Relaxed structures from a DFT study of Na on Al's site in AlP (F-43m)

They can include metastable forms and reference structures, such as a clean host or a free molecule. Learned potentials proposed many of the starting structures, and made any amorphous part.

A periodic cell (Al26NaP27, charge +2), relaxed in r2SCAN with forces of up to 0.17 eV/Å left:
54
Lattice="-8.2175 0 8.2175 0 8.2175 8.2175 -8.2175 8.2175 0" pbc="T T T"
Al -5.496 5.53 0.153
Al -5.677 8.05 2.497
Al -5.24 2.7 2.716
Al -10.887 8.115 2.806
Al -8.148 5.27 2.906
Al -0.237 3.075 3.045
P -3.941 4.104 4.119
P -9.47 9.532 4.116
P -6.815 6.734 4.153
Al -7.835 2.758 5.413
Al -5.295 5.487 5.489
Al -8.121 8.163 5.517
Al -10.784 10.993 5.506
Al -5.588 10.983 5.478
Al -11.044 5.509 5.566
Al -13.559 8.252 5.551
Al -0.02 5.762 5.748
P -9.54 6.816 6.838
P -12.128 9.601 6.822
P -6.699 4.143 6.855
P -3.952 6.914 6.869
P -6.824 9.578 6.894
P -9.508 12.382 6.946
Na -1.278 8.236 7.959
Al -11.001 2.942 8.109
Al -13.737 10.713 8.116
Al -8.107 5.515 8.188
Al -10.865 8.193 8.231
Al -5.389 8.237 8.213
Al -8.17 10.952 8.281
Al -11.034 13.542 8.332
P -15.169 8.877 8.812
P -9.516 4.157 9.521
P -3.875 9.549 9.507
P -12.211 6.826 9.618
P -6.793 6.899 9.575
P -9.57 9.605 9.627
P -12.546 12.193 9.576
P -6.766 12.241 9.695
P -9.727 14.627 9.942
Al -11.14 10.846 10.889
Al -10.843 5.518 10.993
Al -5.511 5.496 10.972
Al -8.154 8.261 10.957
P -12.694 9.568 12.122
P -6.645 9.549 12.271
P -9.543 6.965 12.373
P -12.349 15.056 12.358
P -15.13 12.552 12.496
P -9.886 11.955 12.638
Al -11.154 8.339 13.411
P -9.966 10.304 14.282
P -12.513 12.43 15.087
P -14.918 15.427 15.419

A periodic cell (Al26NaP27, charge +1, net moment 3 μB), relaxed in HSE06:
54
Lattice="-8.2175 0 8.2175 0 8.2175 8.2175 -8.2175 8.2175 0" pbc="T T T"
Al -2.781 2.771 0.048
Al -5.455 5.445 0.028
Al -5.476 2.732 2.743
Al -2.741 5.47 2.745
Al -2.761 0.022 2.763
Al -0.043 2.775 2.788
Al -8.19 5.445 2.763
Al -5.433 8.178 2.787
P -4.11 4.105 4.107
P -6.845 6.841 4.117
P -9.59 9.58 4.12
Al -8.17 2.773 5.436
Al -2.779 8.169 5.439
Al -5.455 0.021 5.456
Al -2.743 2.735 5.476
Al -0.025 5.446 5.462
Al -10.945 5.478 5.49
Al -5.472 5.469 5.477
Al -8.214 8.21 5.484
Al -5.483 10.938 5.488
P -9.586 6.851 6.849
P -12.316 9.579 6.846
P -6.853 9.584 6.849
P -9.589 12.311 6.847
P -6.848 4.118 6.851
P -4.116 6.841 6.852
Na -8.218 0.11 8.218
Al -5.431 2.775 8.174
Al -2.756 5.446 8.193
Al -8.22 5.484 8.216
Al -10.952 8.21 8.222
Al -5.486 8.212 8.213
Al -8.217 10.947 8.219
P -9.585 4.117 9.588
P -12.319 6.842 9.591
P -6.852 6.849 9.582
P -9.587 9.583 9.584
P -4.12 9.579 9.59
P -12.321 12.326 9.605
P -6.845 12.313 9.59
P -9.729 14.912 9.735
P -14.833 9.821 9.822
Al -5.489 5.481 10.948
Al -8.222 8.211 10.949
Al -10.947 10.938 10.954
P -9.584 6.841 12.32
P -12.318 9.594 12.335
P -6.847 9.578 12.316
P -15.049 12.327 12.333
P -9.598 12.322 12.329
P -12.326 15.046 12.327
P -9.808 9.805 14.843
P -14.92 14.913 14.923
P -12.323 12.32 15.054

A periodic cell (Al26NaP27, charge +1, net moment 3 μB), relaxed in DD-RSH-CAM:
54
Lattice="-8.2175 0 8.2175 0 8.2175 8.2175 -8.2175 8.2175 0" pbc="T T T"
Al -2.78 2.77 0.047
Al -5.455 5.445 0.029
Al -5.476 2.732 2.743
Al -2.741 5.47 2.745
Al -2.762 0.022 2.763
Al -0.043 2.775 2.788
Al -8.189 5.445 2.764
Al -5.433 8.178 2.787
P -4.11 4.105 4.107
P -6.845 6.842 4.117
P -9.59 9.58 4.12
Al -8.171 2.772 5.436
Al -2.779 8.17 5.44
Al -5.455 0.021 5.456
Al -2.743 2.735 5.475
Al -0.026 5.447 5.461
Al -10.945 5.478 5.49
Al -5.473 5.469 5.477
Al -8.214 8.21 5.484
Al -5.483 10.938 5.488
P -9.586 6.852 6.849
P -12.317 9.579 6.846
P -6.853 9.584 6.849
P -9.589 12.311 6.847
P -6.848 4.118 6.851
P -4.116 6.841 6.851
Na -8.218 0.109 8.218
Al -5.432 2.774 8.174
Al -2.757 5.446 8.192
Al -8.22 5.484 8.216
Al -10.952 8.21 8.222
Al -5.486 8.212 8.213
Al -8.218 10.946 8.219
P -9.585 4.117 9.588
P -12.319 6.842 9.591
P -6.852 6.849 9.582
P -9.587 9.583 9.584
P -4.119 9.58 9.59
P -12.321 12.327 9.605
P -6.845 12.313 9.59
P -9.729 14.912 9.734
P -14.834 9.819 9.821
Al -5.489 5.481 10.948
Al -8.222 8.211 10.949
Al -10.947 10.938 10.954
P -9.584 6.842 12.32
P -12.318 9.594 12.335
P -6.847 9.579 12.316
P -15.049 12.327 12.332
P -9.598 12.322 12.329
P -12.326 15.046 12.327
P -9.806 9.803 14.845
P -14.92 14.913 14.924
P -12.323 12.321 15.054
